Calculated properties

CsK3CdAsP (R3m) was studied in r2SCAN, where its B_0 equals 16 GPa.

Ga2PtPd3Sc2 (P3m1, trigonal) was studied in r2SCAN, where its B_0 equals 139 GPa.

Co5Ge (R32, rhombohedral) was studied in r2SCAN, where its B_0 equals 200 GPa.

Within r2SCAN, MoRu40Si39 (I4/m) is found to have a B_0 of 279 GPa.

Within r2SCAN, ScAl3B4O12 (C2) is found to have a B_0 of 239 GPa.

KSiON (Ima2, orthorhombic) was studied in r2SCAN, where its B_0 equals 102 GPa.

wurtzite magnesium telluride was studied in r2SCAN+rVV10, where its B_0 equals 38 GPa.

Measurements on As2S3 (P21/c) find a bulk modulus of 13.3 GPa (monoclinic alpha (orpiment), 300 K, high-pressure powder XRD). Within r2SCAN+rVV10, orpiment (arsenic trisulfide) is found to have a B_0 of 21 GPa.